First-principles data

- Cu2GeS3 [Imm2], (010) face, 5.5 Å thick film: r²SCAN calculated smallest valence-to-conduction band gap at the same k-point 0.286 eV; vs measured: bulk Cu2GeS3 (Cc): band gap = 1.59 eV (exciton photoluminescence)
- ordered W0.6Mo0.4S2 [Cm]: HISS calculated smallest valence-to-conduction band gap at the same k-point 2.254 eV
- Hg2Zn3Se4Te [R3m], (010) surface, 8.4 Å film: HSE03 calculated smallest valence-to-conduction band gap at the same k-point 1.651 eV
- Zn4O3S [I-42m]: BLYP calculated smallest valence-to-conduction band gap at the same k-point 1.143 eV
- Na2CdGeO4 [I-4], (100) face, 12.8 Å thick film: mBEEF calculated smallest valence-to-conduction band gap at the same k-point 2.108 eV
- CsBr3 [R-3m], (11-20) face, 12.8 Å thick film: GGA-PBEsol calculated smallest valence-to-conduction band gap at the same k-point 2.024 eV
- Li5CuO4, (100) film, about 10 Å thick (on the ordered crystal's own axes), with Na for the outermost Li: HSE calculated smallest valence-to-conduction band gap at the same k-point 2.224 eV
- α-UO3 [P-3m1]: GGA-PBEsol calculated smallest valence-to-conduction band gap at the same k-point 1.978 eV; vs measured: UO3 (P21): band gap = 2.17 eV (experimental value quoted from Idriss)
- CaTiF6 [Fm-3m]: GGA-PBEsol calculated smallest valence-to-conduction band gap at the same k-point 4.874 eV
- InGa4P2As3 [I-4m2], (100) face, 4.0 Å thick film: HSE calculated smallest valence-to-conduction band gap at the same k-point 2.183 eV
- Cs2CaCd2S4 [C2/m]: MS1 calculated smallest valence-to-conduction band gap at the same k-point 2.605 eV
- δ-GaSe [P63mc]: r2SCAN+D3(BJ) calculated smallest valence-to-conduction band gap at the same k-point 1.431 eV; vs measured: GaSe (P63mc): band gap = 3.5 eV (film, 1 layer, 77 K, scanning tunnelling spectroscopy)
- Pb6Se5 [C2/m], (010) surface, 12.6 Å film: r²SCAN calculated smallest valence-to-conduction band gap at the same k-point 0.549 eV
- PbZnSeTe [P3m1]: r2SCAN+rVV10 calculated smallest valence-to-conduction band gap at the same k-point 0.584 eV
- CaMgSbI [R-3m]: PBEsol+D3 calculated smallest valence-to-conduction band gap at the same k-point 2.095 eV
- stibnite Sb2S3 [Pnma], two-dimensional crystal, layer number N = 1: HSE06@PBE calculated smallest valence-to-conduction band gap at the same k-point 2.151 eV; vs measured: bulk Sb2S3 (Pnma): smallest direct gap = 1.72 eV (single crystal, direct, optical absorption)
- CsClF2 [Pnnm], (001) face, 9.7 Å thick film: r2SCAN+D3(BJ)-ATM calculated smallest valence-to-conduction band gap at the same k-point 4.058 eV
- TlHBr2 [I4/mcm], (100) face, 11.0 Å thick film: HSE calculated smallest valence-to-conduction band gap at the same k-point 3.621 eV
- Cs2UO4 [I4/mmm], (100) face, 6.6 Å thick film: PBEsol+U calculated smallest valence-to-conduction band gap at the same k-point 1.556 eV
- Al2SiSe [I-42d], (110) surface, 4.0 Å film: HSE calculated smallest valence-to-conduction band gap at the same k-point 2.067 eV
- antifluorite Mg2C, (110) face, 7.7 Å thick film: HSE calculated smallest valence-to-conduction band gap at the same k-point 0.912 eV
- Bi2O2Se [C2/c], (100) surface, 8.3 Å film: HSE calculated smallest valence-to-conduction band gap at the same k-point 2.525 eV
- CaMg2S3 [P-3m1], (10-10) surface, 9.8 Å film: HSE calculated smallest valence-to-conduction band gap at the same k-point 1.685 eV
- Cs2TlAs [P21/m], (010) surface, 7.5 Å film: GGA-PBEsol calculated smallest valence-to-conduction band gap at the same k-point 0.685 eV
- YAlN2 [Pna21], (010) face, 14.0 Å thick film: HSE calculated smallest valence-to-conduction band gap at the same k-point 3.062 eV
- MgCdZn2O4 [I-4m2], (100) face, 8.8 Å thick film: r²SCAN calculated smallest valence-to-conduction band gap at the same k-point 1.581 eV
- TeP2O6F2 [P-3], two-dimensional crystal, layer number N = 1: HSE06+D3 calculated smallest valence-to-conduction band gap at the same k-point 5.362 eV
- Ca2HgI4 [R-3m]: HSE calculated smallest valence-to-conduction band gap at the same k-point 4.021 eV, direction-averaged hole mass mh (harmonic mean) 3.719 m0
- K4InBr5 [I4/m]: WC calculated smallest valence-to-conduction band gap at the same k-point 2.975 eV
- In2Ga3As2Sb3 [Imm2], (100) surface, 6.5 Å film: HISS calculated smallest valence-to-conduction band gap at the same k-point 0.857 eV
- Mg3BN3 [P4/mmm], (110) face, 10.9 Å thick film: r²SCAN calculated smallest valence-to-conduction band gap at the same k-point 1.152 eV
- MgCdZnTe3 [Cm], (010) surface, 6.7 Å film: HSE calculated smallest valence-to-conduction band gap at the same k-point 2.713 eV